First-principles data

At the HISS level, Sr substituting for Eu in EuIrAl4Si2 (space group P4/mmm) (1 in 4) shows a density of states within about 0.4 eV of the Fermi energy of 0.186 states/eV per atom, a spin polarization around the Fermi energy of 4.43 %, a total magnetic moment per cell of 20.92 Bohr magnetons and a largest local magnetic moment (spin contribution) of 6.951 Bohr magnetons. According to DFT (r2SCAN), Sc2IrCrO8 (space group Cmmm, no. 65) has a density of states within about 0.4 eV of the Fermi energy of 0.291 states/eV per atom, a spin polarization around the Fermi energy of 60.15 % and a largest local magnetic moment (spin contribution) of 1.386 Bohr magnetons. According to DFT (PBEsol), Zr4GaCo (space group I422) has a density of states within about 0.4 eV of the Fermi energy of 1.200 states/eV per atom, a G_VRH of 29.78 GPa, a modulus of elasticity (Hill average) of 82.70 GPa, a ν (Hill average) of 0.389, a vL (polycrystal) of 4.708 km/s and a transverse wave speed cT in a polycrystalline solid of 2.010 km/s. According to DFT (PBEsol), a gallium-on-aluminum substitution (Ga(Al)) (5-fold site) in La2Zn5Al3 (space group C222, no. 21) (1 out of 9) has a density of states within about 0.4 eV of the Fermi energy of 0.433 states/eV per atom. At the PBEsol+SOC level, RuCo2Ni2RhAl6 (space group Pmm2, no. 25) shows a density of states within about 0.4 eV of the Fermi energy of 0.420 states/eV per atom, a largest local magnetic moment (spin contribution) of 0.450 Bohr magnetons and a maximum absolute m_orb over all atomic sites of 0.021 Bohr magnetons. According to DFT (r2SCAN), a germanium-on-cadmium substitution (Ge(Cd)) in cadmium oxide (CdO) (space group Fm-3m, no. 225) (1 out of 16) has a density of states within about 0.4 eV of the Fermi energy of 0.061 states/eV per atom. According to hybrid DFT (HSE06), TaNb2Se3 (space group R32, no. 155) has a density of states within about 0.4 eV of the Fermi energy of 0.512 states/eV per atom. According to DFT (r2SCAN), the neutral strontium self-interstitial (Sr(i)) in SrCa2YPd (space group P4/mmm, no. 123) (supercell size: 30 atoms) has a density of states within about 0.4 eV of the Fermi energy of 0.979 states/eV per atom. At the DFT (r2SCAN) level, Sn substituting for Pt in PtIn2 (space group Fm-3m) (1 in 8) shows a density of states within about 0.4 eV of the Fermi energy of 0.353 states/eV per atom. According to DFT (r2SCAN), a neutral Cu-on-Al antisite (next to 6 Al and 6 Cu) in NiCu2Al2 (space group R3m) (35-atom cell) has a density of states within about 0.4 eV of the Fermi energy of 0.453 states/eV per atom. According to hybrid DFT (HSE06), an oxygen-on-fluorine substitution (O(F)) in AgTeF6 (space group P-31c, no. 163) (1 out of 24) has a density of states within about 0.4 eV of the Fermi energy of 0.158 states/eV per atom. At the mBEEF level, FeAl (space group Pm-3m) shows a density of states within about 0.4 eV of the Fermi energy of 1.039 states/eV per atom, a spin polarization around the Fermi energy of -72.40 % and a largest local magnetic moment (spin contribution) of 0.665 Bohr magnetons. In the lab, it shows an ordered moment of 0 μB (for Fe).